Simulation summary

With r2SCAN meta-GGA, we obtain for triclinic AlCu₂S₃ScSe (P1, #1) an E_f of -1.12 eV per atom.
With HSE06+D3(BJ), we obtain for monoclinic BrI₂Lu (P2₁/m, #11) a lowest optical phonon frequency at Γ (imaginary shown as negative) of 38.88 cm⁻¹.
Calculations on rhombohedral BiBr₆CsNa₂ (R3, #146) ((0001) in-plane biaxial strain of +1.2%) with WC yield a volume per atom of 35.8 Å^3/atom.
Calculations on tetragonal AsBiHf (P4/nmm, #129) with DFT-LDA yield a volume per atom of 22.6 Å^3/atom.
With HSE06 hybrid DFT, we obtain for Ta2TiB6 (P6/mmm) (remark: doubtful: it includes the strain energy of another functional's geometry) an E_f of -0.90 eV per atom.
With DD-RSH-CAM, we obtain for rhombohedral F₂HK (R3̄m, #166) a calculated band-gap energy of 13.93 eV.
With SCAN+rVV10, we obtain for La4Se5S (P-1) a volume per atom of 33.5 Å^3/atom.
With HSE06 hybrid DFT, we obtain for Ti6Mn3Al2Tl (Cmmm) (on the lattice of Ti6Mn3TlIn2) a DOS within ~0.4 eV of E_F of 0.355 states/eV per atom.
Calculations on Sr2PtAl (R3m) with HISS yield a DOS within ~0.2 eV of E_F of 0.652 states/eV per atom, an average v_F of 5.493 10⁵ m/s, a Hill-averaged shear modulus G_H of 5.94 GPa, a VRH Young's modulus of 16.51 GPa, a second-order elastic constant C11 of 47.69 GPa and a second-order elastic constant C12 of 35.80 GPa.
Calculations on V3CN2 (Amm2) with MACE-MPA-0 (machine-learned potential) yield an incompressibility of 252 GPa.
Calculations on tetragonal Co₈Pd (I4/mmm, #139) with r2SCAN meta-GGA yield a volume per atom of 11.3 Å^3/atom.
With r2SCAN meta-GGA, we obtain for monoclinic S₃Ti₂ (C2/m, #12) a calculated band-gap energy of 0.00 eV.
Calculations on 1T-MnSe₂ with r2SCAN+rVV10 yield a volume per atom of 20.9 Å^3/atom. In the lab, MnSe2 (Pa-3) shows a volume of 22.02 Å³/atom (diffraction).
With optPBE-vdW, we obtain for monoclinic ClPo (C2/m, #12) an E_f of -0.55 eV per atom.
Calculations on WC-type MoP with DFT (PBEsol) yield a DOS within ~0.2 eV of E_F of 0.388 states/eV per atom, an average v_F of 6.271 10⁵ m/s, a Hill-averaged shear modulus G_H of 145.6 GPa, a VRH Young's modulus of 362.9 GPa, a second-order elastic constant C11 of 365.9 GPa and a second-order elastic constant C12 of 131.2 GPa.
With HSE06 hybrid DFT, we obtain for orthorhombic NiPdSr (Imma, #74) (remark: without LO-TO splitting) a highest-frequency Γ mode without LO–TO splitting of 195 cm⁻¹.
Calculations on tetragonal AsLaRh (I4₁md, #109) ((001) in-plane biaxial strain of -0.75%) with rVV10 yield a volume per atom of 22.8 Å^3/atom. When unstrained AsLaRh (I41md) is measured, the volume is 21.84 Å³/atom (diffraction).
With PBEsol+DMFT, we obtain for monoclinic MoS₄W (Cm, #8) a calculated band-gap energy of 0.92 eV. As measured, MoS4W (alloy, P63/mmc) has a band gap of 1.4 eV (photoluminescence at ambient conditions).
With DFT (PBEsol), we obtain for Pb2SnSSe2 (Imm2) a volume per atom of 26.7 Å^3/atom.
Calculations on cubic InMo₃ (Pm3̄n, #223) with r2SCAN meta-GGA yield a calculated band-gap energy of 0.00 eV.
Calculations on tetragonal BeCaN₄Si₂ (I4̄, #82) with DFT (PBEsol) yield a static dielectric constant κ of 16.9.
With r2SCAN+SOC, we obtain for tetragonal C₂N₂TiV₃ (I4/mmm, #139) (using the TiNb₃C₂N₂ cell parameters) a DOS within ~0.2 eV of E_F of 0.810 states/eV per atom.
With GW (G₀W₀@r2SCAN), we obtain for trigonal Bi₂Br₉Cs₃ ((0001) in-plane biaxial strain of +3%, no out-of-plane cell relaxation) a calculated band-gap energy of 4.33 eV. As measured, Bi2Br9Cs3 (P-3m1) has an optical gap of 2.84 eV (at the exciton peak, at room temperature, by spectroscopic ellipsometry, on a single crystal).
Calculations on Hf2RuTiO8 (Cmmm) with HSE06 hybrid DFT yield a net magnetization of 0.17 μB/atom.
Calculations on AgAlS2 (Pna21) (at 6 GPa) with HSE06 hybrid DFT yield a calculated band-gap energy of 3.50 eV. Measurements on AgAlS2 (chalcopyrite, I-42d) at ambient pressure find a band gap of 3.13 eV.
With r2SCAN meta-GGA, we obtain for Co2B (I4/mcm) (+0.8% biaxial strain in the (001) plane) a lattice strain Δd/d_0 of the (001) planes of -0.788 %.
With r2SCAN meta-GGA, we obtain for TiNi2 (Cmcm) (+2% uniaxial strain along [010], other dimensions held) an E_strained − E_unstrained of 3.792 meV atom⁻¹ and a uniaxial tensile stress (negative in compression) of 4.909 GPa.
Calculations on trigonal PtS₆SnZr (P3m1, #156) with HSE06+D3(BJ) yield an E_f of -1.00 eV per atom.
With DFT (PBEsol), we obtain for orthorhombic Al₂In₃NP₄ (Imm2, #44) a volume per atom of 20.8 Å^3/atom.
Calculations on tetragonal Cd₂O₅Zn₃ (I4̄m2, #119) with r2SCAN meta-GGA yield a lowest optical phonon frequency at Γ (imaginary shown as negative) of 47.15 cm⁻¹, an orientation-averaged phonon thermal conductivity at 300 K of 13.32 W/m·K, a phonon thermal conductivity perpendicular to the c-axis at 300 K of 16.43 W/m·K and an average lattice thermal conductivity of the isotopically pure crystal at 300 K of 14.06 W/m·K.
With DFT (PBEsol), we obtain for rhombohedral FeLa₂O₆Zn (R3̄, #148) (at a pressure of 15 GPa) a relative change in volume ΔV/V_0 of -6.908 %.
Calculations on rhombohedral InO₃Sb (R3m, #160) with M06-HF yield a calculated lowest direct band-gap energy E_dir of 11.15 eV.